With r²SCAN+U, we obtain for CoCsO2 (space group Pna2_1) a max. atomic moment of 2.69 μ_B, a saturation magnetization of 0.00 T and an energy by which FM order is favored over the best competing order of -272 meV per magnetic atom. Measurements on CoCsO2 (Cmce) find an ordered moment of 2.628 μB (for Co, 300 K, neutron powder diffraction).
Calculations on Be2MnP2 (space group I-42d) with r²SCAN+rVV10 yield a max. atomic moment of 3.33 μ_B, a saturation magnetization of 0.00 T and an energy by which FM order is favored over the best competing order of -539.9 meV per magnetic atom.
Calculations on Ba3Ir2O9 (space group R-3m) with r²SCAN+rVV10 yield a max. atomic moment of 0.91 μ_B, a saturation magnetization of 0.00 T and an energy by which FM order is favored over the best competing order of -148 meV per magnetic atom.
Calculations on Tl3La5 (space group I4/mcm) with r2SCAN yield a max. atomic moment of 0.25 μ_B, a saturation magnetization of 0.05 T, a magnitude of the spin polarisation P at the Fermi energy of 37 % and an energy by which FM order is favored over the best competing order of 30 meV per magnetic atom.
Calculations on Fe4TiZr (space group F-43m) with r2SCAN yield a max. atomic moment of 2.51 μ_B, a saturation magnetization of 0.95 T and a magnitude of the spin polarisation P at the Fermi energy of 8 %.
Calculations on CoO2H2 (space group P2_12_12_1) with r²SCAN+rVV10 yield a max. atomic moment of 2.39 μ_B, a saturation magnetization of 0.00 T and an energy by which FM order is favored over the best competing order of -42 meV per magnetic atom.
With PBE+U, we obtain for CuCrF6 (space group P2/c) a max. atomic moment of 2.18 μ_B, a saturation magnetization of 0.00 T and an energy by which FM order is favored over the best competing order of -146 meV per magnetic atom.
Calculations on Fe2U3C5 (space group I4/mmm) with r2SCAN yield a max. atomic moment of 2.58 μ_B, a saturation magnetization of 0.12 T and a magnitude of the spin polarisation P at the Fermi energy of 47 %.